crystal, space group, case, functional, result, expt.
L10 NiPt, #123, -, v2-sregTM, density of states within about 0.2 eV of the Fermi energy 1.052 states/eV per atom; average band velocity magnitude at EF 3.942 10⁵ m/s; DOS spin polarization near EF -54.90 %; max. atomic spin moment ms 0.798 μB, "Ni0.5Pt0.5 (alloy, Fm-3m): ordered moment 0.28 μB (for Ni, magnetic diffuse neutron scattering)"
Al (aluminum), #166, 5 GPa, AM05, density of states within about 0.2 eV of the Fermi energy 0.387 states/eV per atom; average band velocity magnitude at EF 12.92 10⁵ m/s, -
Ta₂V, #139, -, AM05, density of states within about 0.2 eV of the Fermi energy 1.552 states/eV per atom; average band velocity magnitude at EF 3.940 10⁵ m/s, -
Ti₂TaC, #194, 10 GPa, AM05, density of states within about 0.2 eV of the Fermi energy 0.885 states/eV per atom, -
FeCoPt5, R3m, +1.5% uniaxial strain along [0001], DFT-PBEsol, density of states within about 0.2 eV of the Fermi energy 0.990 states/eV per atom; DOS spin polarization near EF -23.24 %; max. atomic spin moment ms 2.932 μB; strain energy Es 2.772 meV/atom; uniaxial stress (tension positive) 4.444 GPa, -
In₃GaN₃Sb, #156, +1.5% uniaxial strain parallel to [0001], r2SCAN+rVV10, density of states within about 0.2 eV of the Fermi energy 0.166 states/eV per atom; strain energy Es 0.617 meV/atom; uniaxial stress (tension positive) 0.924 GPa, -
MgLaNi₂Ga₂, #164, -, DFT-PBEsol, density of states within about 0.2 eV of the Fermi energy 0.624 states/eV per atom, -
W2Cr3N5, P-6m2, -, DFT (LDA), density of states within about 0.2 eV of the Fermi energy 0.774 states/eV per atom, -